DFT results

We ran PBEsol on GaBNP (P3m1) (at 2 GPa) and found that its average volume per atom is 11.6 Å³/atom.

When Mg2AuCu intermetallic (P4/mmm) (using the Mg2AuAg cell parameters) is calculated with r²SCAN+rVV10, the electronic DOS in a window of about ±0.2 eV centered on the Fermi energy is 0.285 states/eV per atom and the average vF is 11.63 10⁵ m/s.

We ran HSE06 on La2MgGeO6 (R-3) and found that its average volume per atom is 11.7 Å³/atom.

When CaRuGa2 intermetallic (P4/mmm) is calculated with HSE06, the E_f is -0.43 eV per atom.

We ran PBEsol on CuAu2In4 (R-3m) and found that its bulk elastic modulus is 80 GPa.

We ran r²SCAN+rVV10 on MoSeTe (R3m) ((0001) plane strained biaxially by +1.5%) and found that its average volume per atom is 23.5 Å³/atom.

We ran GAM on HfPd3Zn2 intermetallic (P4/mmm) and found that its average volume per atom is 16.4 Å³/atom.

When strontium monoaluminate (C2) is calculated with DD-RSH-CAM, the theoretical band gap is 8.29 eV. Measurements on SrAl2O4 (P21) find an optical gap of 6.5 eV (onset of fundamental absorption in VUV spectra).